Simulation summary

Calculations on tetragonal calcium zinc bismuth fluoride (CaZnBiF) (#129) with GGA-PBEsol (remark: doubtful: the cell is unstable against strain in DFT) yield a stiffness matrix element C11 of 105.8 GPa, a stiffness matrix element C12 of 22.12 GPa, a stiffness matrix element C13 of 33.42 GPa, a stiffness matrix element C33 of 66.51 GPa and a stiffness matrix element C44 of -29.70 GPa.
With LAK, we obtain for trigonal aluminum gallium nitride (Al$_{7}$GaN$_{8}$) (#156) a conduction-band effective mass of 0.35 m₀.
With PBE+D2, we obtain for a 2D sheet of ruthenium chromium chloride (RuCrCl$_{6}$) a net magnetization of 0.5 Bohr magnetons per atom.
With GGA-PBE, we obtain for C54 TiSi2 (Fddd) (-1.5% biaxial strain in the (010) plane) a N(E) within ~0.2 eV of E$_{F}$ of 0.362 states/eV per atom, a strain energy per atom of 9.021 meV/atom and a direction-averaged in-plane stress σ$_{ip}$ (positive for tension) of -7.088 GPa.
Calculations on trigonal Ga$_{5}$In$_{3}$Se$_{6}$S$_{2}$ (#156) (ε$_{biax}$ = +2% in the (0001) plane) with r2SCAN+D3(BJ) yield a strain perpendicular to the (0001) plane of -1.156 %.
Calculations on monoclinic Sn$_{2}$GeSiO$_{8}$ (#6) (ε$_{biax}$ = +1% in the (001) plane) with PBE+D3(BJ) yield a mean atomic volume of 11 Å^3/atom.
With SevenNet-l3i5 (machine-learned potential), we obtain for monoclinic Pb$_{2}$Ge$_{3}$Si$_{7}$ (#8) a Hill shear modulus of 19.68 GPa, a Hill-averaged Young's modulus of 52.87 GPa, a Poisson's ratio (Voigt–Reuss–Hill average) of 0.344, a longitudinal sound velocity v$_{l}$ (polycrystalline) of 4.152 km/s, an aggregate shear-wave velocity V$_{S}$ of 2.027 km/s and a Θ$_{D}$ (elastic) of 235.2 K.
With DFT-LDA, we obtain for hexagonal potassium nitride (K$_{3}$N) (#194) a mean atomic volume of 23 Å^3/atom. Experiment gives K3N (P63/mcm) a volume of 49.98 Å³/atom (diffraction).
Calculations on berlinite (AlPO$_{4}$) (#154) with SevenNet-l3i5 (machine-learned potential) yield a mean atomic volume of 14 Å^3/atom. Measurements on it find a volume of 12.86 Å³/atom (diffraction).
Calculations on tetragonal strontium gallium tantalum oxide (Sr$_{2}$GaTaO$_{6}$) (#87) (ε$_{biax}$ = -1% in the (001) plane) with GGA-PBE yield a strain perpendicular to the (001) plane of 0.952 %.
Calculations on Sc2BiAl3O9 (No. 65) with GGA-PBE (remark: doubtful) yield a conduction-band effective mass of 0.97 m₀.
Calculations on tetragonal barium strontium hafnium oxide (Ba$_{2}$SrHf$_{3}$O$_{9}$) (#123) with PW91 yield a lowest optical phonon frequency at Γ (imaginary shown as negative) of 46.70 cm^-1.
With r²SCAN, we obtain for orthorhombic LiH$_{2}$OCl (#63) ((100) in-plane biaxial strain of +1.5%, no out-of-plane cell relaxation) (remark: doubtful) a hole effective mass (harmonic mean over directions) of 1.705 m₀.
With r²SCAN, we obtain for rhombohedral intermetallic VW (#166) a N(E) within ~0.2 eV of E$_{F}$ of 1.003 states/eV per atom and an average Fermi velocity of 4.811 10⁵ m/s.
Calculations on monoclinic gallium aluminum nitride (Ga$_{4}$AlN$_{5}$) (#8) with GFN1-xTB (tight binding) yield a mean atomic volume of 13 Å^3/atom.
Calculations on orthorhombic tungsten molybdenum selenide (WMoSe$_{6}$) (#65) with r²SCAN (remark: doubtful: it includes the strain energy of another functional's geometry) yield a ΔH$_{f}$ of 0.1 eV per atom.
Calculations on InGaPSb (P3m1) (+2% biaxial strain in the (0001) plane, other dimensions held) with GGA-PBE yield a lowest optical phonon frequency at Γ (imaginary shown as negative) of 43.08 cm^-1.
With GGA-PBE, we obtain for cubic thulium nitride (TmN) (#225) a ΔH$_{f}$ of -1.3 eV per atom. Measurements on it find a formation enthalpy of -334 kJ/mol (rock salt).
With GGA-PBEsol, we obtain for 6R-CaSi2 (R-3m) a mean atomic volume of 21 Å^3/atom. In experiments on CaSi2 (P-3m1), the volume is 22.25 Å³/atom (diffraction).
Calculations on Sr3MnRhO6 (C2/c) with r²SCAN yield a maximum local spin moment of 3.780 μ_B.
Calculations on a 2D sheet of aluminum vanadium selenide (AlVSe$_{4}$) with r²SCAN yield a calculated band gap of 0.0 eV.
Calculations on orthorhombic intermetallic Ti$_{3}$Zn (#25) (ε$_{biax}$ = +1.5% in the (001) plane) with LDA (VWN) yield a N(E) within ~0.2 eV of E$_{F}$ of 1.075 states/eV per atom and an average Fermi velocity of 1.479 10⁵ m/s.
With MACE-MPA-0 (machine-learned potential), we obtain for PbZn5Se6 (P3m1) a mean atomic volume of 26 Å^3/atom.
With GGA-PBE, we obtain for hexagonal TiSiC$_{2}$ (#186) (ε$_{biax}$ = -1.6% in the (11-20) plane) a unit cell dimension a of 3.163 Å, a c of 10.55 Å, a D$_{calc}$ of 3.583 g/cm3, a mean nearest-neighbor separation of 1.919 Å, a shortest center-to-vertex distance in the Si coordination polyhedron of 1.891 Å and a maximum distance from Si to its first-shell neighbors of 1.929 Å.